When Hf$_{2}$TiPd$_{4}$P$_{4}$ (Pm, no. 6) (-2.25% [001] uniaxial strain) is calculated with GAM, the average volume per atom is 15.5 Å3/atom.
When Lu$_{6}$Se$_{5}$ (C2/m, no. 12) (+1.6% (001) biaxial strain) is calculated with PET-OMat-S (machine-learned potential), the average volume per atom is 24.0 Å3/atom.
We ran r²SCAN+D3(BJ) on C$_{30}$H$_{20}$ (P-1, no. 2) (remark: doubtful: the cell isn't fully relaxed) and found that its average volume per atom is 9.6 Å3/atom.
We ran SevenNet-l3i5+D3(BJ) (machine-learned potential) on C$_{2}$Cl$_{4}$N$_{3}$P (Cmcm, no. 63) (P = 1 GPa) and found that its average volume per atom is 18.3 Å3/atom.
We ran LDA on scheelite-type CaSeO$_{4}$ and found that its average volume per atom is 11.8 Å3/atom.
When Cd$_{6}$S$_{2}$SeTe$_{3}$ (P3m1, no. 156) (-1% [0001] uniaxial strain) is calculated with Stillinger-Weber (force field), the average volume per atom is 29.5 Å3/atom.
We ran SOGGA on PbSnSeTe (Pmm2) (+1.2% biaxial strain in the (001) plane) and found that its average volume per atom is 29.7 Å3/atom.
We ran rSCAN on TiNi3SiGe (P-6m2) and found that its average volume per atom is 12.4 Å3/atom.
We ran r2SCAN on ScSi (Pnma) and found that its average volume per atom is 18.1 Å3/atom.
When O (Cmcm, no. 63) is calculated with r²SCAN+rVV10, the average volume per atom is 10.9 Å3/atom.
We ran r2SCAN on HfWTi$_{3}$C$_{5}$ (R3m, no. 160) (P = 6 GPa) and found that its average volume per atom is 10.4 Å3/atom.
We ran HSE06 on Ge$_{2}$Se$_{5}$ (C2/m, no. 12) and found that its average volume per atom is 27.1 Å3/atom.
We ran PBEsol on GaAlB2As4 (Imm2) and found that its average volume per atom is 18.2 Å3/atom.
We ran PBEsol on Ba$_{2}$Nb$_{5}$O$_{9}$ (P4/mmm, no. 123) (+3% (001) biaxial strain) and found that its average volume per atom is 13.7 Å3/atom. As measured, unstrained Ba2Nb5O9 (P4/mmm) has a volume of 13.29 Å³/atom (diffraction).
We ran PBEsol on InScAl$_{2}$N$_{4}$ (P3m1, no. 156) and found that its average volume per atom is 12.6 Å3/atom.
When Cs$_{3}$In$_{3}$As$_{2}$ (R-3m, no. 166) is calculated with PBEsol, the average volume per atom is 33.5 Å3/atom.